Within r²SCANh, CdSiP2 (I-42d, No. 122) is found to have a volume of 21.1 Å³/atom. Li2NiMoO4 (P2/c, No. 13) was studied in r²SCAN+U, where its volume equals 9.4 Å³/atom. Within r²SCAN+rVV10, CsHgGaF6 (Pmmm, No. 47) is found to have a volume of 19.5 Å³/atom. Sr3SnS (Pnma, No. 62) was studied in GGA-PBE, where its volume equals 34.2 Å³/atom. Within r²SCAN, GaPO4 (C2, No. 5) is found to have a volume of 16.9 Å³/atom. When GaPO4 (P3121) is measured, the volume is 12.60 Å³/atom (173 K, diffraction). Within HSE, Li2CO3 (Cmc21, No. 36) is found to have a volume of 9.5 Å³/atom. Experimentally, Li2CO3 (C2/c) has a volume of 9.88 Å³/atom (diffraction). Within r²SCAN, Li7Al12 (F-43m) is found to have a volume of 19.1 Å³/atom. Within r²SCAN, BaZn2(PO4)2 (C2, No. 5) (treated as non-magnetic) is found to have a volume of 14.3 Å³/atom. Measurements on BaZn2(PO4)2 (P21/c) find a volume of 14.78 Å³/atom (diffraction). Within r²SCAN, V3CoB2 (Pmm2, No. 25) is found to have a volume of 10.1 Å³/atom. ScRu2B3 (Cmcm, No. 63) was studied in GGA-PBE, where its volume equals 10.6 Å³/atom. TiSnS3 (P-31m, No. 162) was studied in r²SCAN+rVV10, where its volume equals 28.5 Å³/atom. ordered Cs1.5Rb1.5TaTe5 (P-62m, No. 189) was studied in r²SCAN+rVV10, where its volume equals 38.0 Å³/atom. KTaN2 (P4/nmm, No. 129) was studied in r²SCAN, where its volume equals 16.9 Å³/atom. LiMoF4 (Cmmm) was studied in r²SCAN, where its volume equals 11.9 Å³/atom. Within r²SCAN, K2PbMnSe4 (I-42m) is found to have a volume of 28.6 Å³/atom. Within GGA-PBE, FeBe2H6 (Fm-3m, No. 225) is found to have a volume of 5.2 Å³/atom. Within GGA-PBE, YIr3 (Pm-3m, No. 221) is found to have a volume of 16.6 Å³/atom. Ca2CrWO6 (C2/m, No. 12) was studied in r²SCAN, where its volume equals 11.3 Å³/atom. Within r²SCAN, HfFeP (Pnma, No. 62) is found to have a volume of 14.1 Å³/atom. Within r²SCAN, LuThPt2 (Pmn21, No. 31) is found to have a volume of 22.6 Å³/atom. Within GGA-PBE, Ta3Mo2CN2 (I4/mmm) is found to have a volume of 12.2 Å³/atom. EuPb3 (Pm-3m, No. 221) was studied in r²SCAN+rVV10, where its volume equals 29.2 Å³/atom. Experiment gives it a volume of 29.74 Å³/atom (diffraction). Within r²SCAN, ThCo (R-3m, No. 166) is found to have a volume of 23.1 Å³/atom. When ThCo (Cmcm) is measured, the volume is 21.16 Å³/atom (diffraction). Within r²SCAN+U, MgV4O5 (P3m1) is found to have a volume of 9.9 Å³/atom. Within r²SCAN, Na3Pb3Bi2 (I4122, No. 98) (treated as non-magnetic) is found to have a volume of 29.3 Å³/atom. B2 HfIr (Pm-3m) was studied in r²SCAN, where its volume equals 17.4 Å³/atom. Within r²SCAN+rVV10, CsAu3S2 (P-3m1, No. 164) is found to have a volume of 27.8 Å³/atom. When CsAu3S2 (P-3m1) is measured, the volume is 28.11 Å³/atom (diffraction). Within GGA-PBE, BaFe2O4 (Ama2, No. 40) is found to have a volume of 16.2 Å³/atom. In experiments on BaFe2O4 (Cmc21), the volume is 15.40 Å³/atom (diffraction). Within GGA-PBE, LuNiC2 (Amm2, No. 38) is found to have a volume of 11.6 Å³/atom. Within GGA-PBE, CaTaO2N (Pnma, No. 62) is found to have a volume of 12.4 Å³/atom. Ra(N3)2 (C2/c, No. 15) was studied in r²SCAN, where its volume equals 18.4 Å³/atom. Within r²SCAN+rVV10, RbLu2TaO6 (P21/m) is found to have a volume of 13.3 Å³/atom.